First-principles data

Within PBEsol+DMFT, PdMn8 (space group I4/mmm) (on the lattice of PdNi8) is found to have a highest long-lived on-site d-electron moment in the paramagnetic (PM) phase of 0.738 μB, a highest instantaneous on-site magnetic moment of the d electrons of 2.215 μB and a quasiparticle mass enhancement of 1.814.
Y4SiSeS2 (space group P2/m) was studied in DFT-HSE06 (remark: doubtful: it includes the strain energy of another functional's geometry), where its E_f equals -1.89 eV per atom.
Within DFT-HSE06, LaY2TiO (space group P4/mmm) (on the lattice of LaY2ZrO) is found to have a theoretical VBM–CBM gap of 0.00 eV.
Within DFT (LDA), RuPd5 intermetallic (space group P-62m) (+3% uniaxial strain along [11-20]) is found to have an electronic DOS in a window of about ±0.2 eV centered on the Fermi energy of 1.941 states/eV per atom, a strain energy per atom of 8.284 meV/atom and a stress along the uniaxial loading direction (positive for tension) of 6.123 GPa.
the calcium gold phosphide Ca2AuP (space group R3m) was studied in DFT-PBEsol (remark: doubtful: the gap is so narrow that the bands may be inverted), where its electron effective mass m* equals 0.46 m_e.
Within GW (G0W0 from HSE06), LaSr2SbO6 (space group C2/m) is found to have a theoretical smallest valence-to-conduction band gap at the same k-point of 6.548 eV.
PbGe3O8 (space group P2/m) was studied in DFT-PBEsol, where its volume per atom equals 10.5 Å3/atom.
Within WC, RhCd2 intermetallic (space group P4/mmm) is found to have an electronic DOS in a window of about ±0.4 eV centered on the Fermi energy of 0.376 states/eV per atom.
Sc2SeP (space group P6_3/mmc) was studied in DFT-r2SCAN, where its volume per atom equals 19.7 Å3/atom.
Within DFT (LDA), Sr2Ir3Rh intermetallic (space group R-3m) is found to have an electronic DOS in a window of about ±0.2 eV centered on the Fermi energy of 1.017 states/eV per atom.
Within DFT-HSE06, the magnesium mercury zinc telluride MgHgZn2Te4 (space group R3m) is found to have a theoretical smallest valence-to-conduction band gap at the same k-point of 1.290 eV.
the beryllium zinc selenide BeZnSe2 (space group P-4m2) was studied in DFT-r2SCAN, where its average κ_L at 300 K equals 22.22 W/m-K, its lattice contribution to the thermal conductivity normal to the c axis at 300 K equals 24.18 W/m-K, its c-axis lattice thermal conductivity at 300 K equals 18.31 W/m-K and its average κ_L at 300 K (isotopically pure) equals 24.62 W/m-K.
Within DD-r2SCANH, AlSbO4 (space group P3121) (on the lattice of AlAsO4) is found to have a theoretical VBM–CBM gap of 6.51 eV.
B-Ta2O5 (space group C2/c) (-1.5% biaxial strain in the (001) plane) was studied in HSE06+BSE, where its binding energy of the lowest Q = 0 exciton equals 0.578 eV, its E_X (lowest bright state) equals 4.454 eV and its refractive index n at 589 nm with electron-hole interaction equals 2.402. In experiments on unstrained Ta2O5 (phase not stated), the refractive index is 2.24 (single crystal, at 514.5 nm).
MgCd2SeTe2 (space group Imm2) was studied in DFT-PBEsol (remark: doubtful), where its static ε_r equals 10.2.
Within DFT-HSE06, Pt2CuZn5 (space group I4/mmm) is found to have a volume per atom of 14.0 Å3/atom.
the cesium niobium sulfide CsNbS2 (space group P-6m2) was studied in PET-MAD-S 1.6 (machine-learned potential), where its volume per atom equals 22.6 Å3/atom.
K4H2ClBr (space group P2/m) (at 6 GPa) was studied in WC, where its volume per atom equals 21.8 Å3/atom.
RuRh3Al4 (space group Pmmm) was studied in DFT-PBEsol, where its intrinsic resistivity at 300 K equals 3.1 micro-ohm cm.
half-Heusler lithium zinc nitride was studied in DFT (LDA), where its volume per atom equals 9.2 Å3/atom. In the lab, LiZnN (F-43m) shows a volume of 9.67 Å³/atom (diffraction).
Within r2SCAN+D3(BJ), rock-salt indium monoselenide (space group Fm-3m) is found to have an electronic DOS in a window of about ±0.2 eV centered on the Fermi energy of 0.479 states/eV per atom and an average Fermi velocity of 8.468 10⁵ m/s.
strontium trisulfide (SrS3) (space group Aea2) was studied in DFT-PBEsol (remark: doubtful), where its one-third of the trace of the high-frequency dielectric tensor equals 5.888 and its direction-averaged n(0) equals 2.426.
the rubidium potassium technetium oxide Rb2KTcO4 (space group I-4) (at 7.5 GPa) was studied in DFT-PBEsol (remark: without LO-TO splitting), where its ω_max(Γ) equals 830 cm-1.
MgAgNiAl intermetallic (space group F-43m) was studied in PET-OMat-S (machine-learned potential), where its polycrystalline P-wave velocity equals 5.024 km/s, its speed of sound (shear waves, polycrystal) equals 2.546 km/s and its θ_D from the mean sound velocity equals 344.4 K.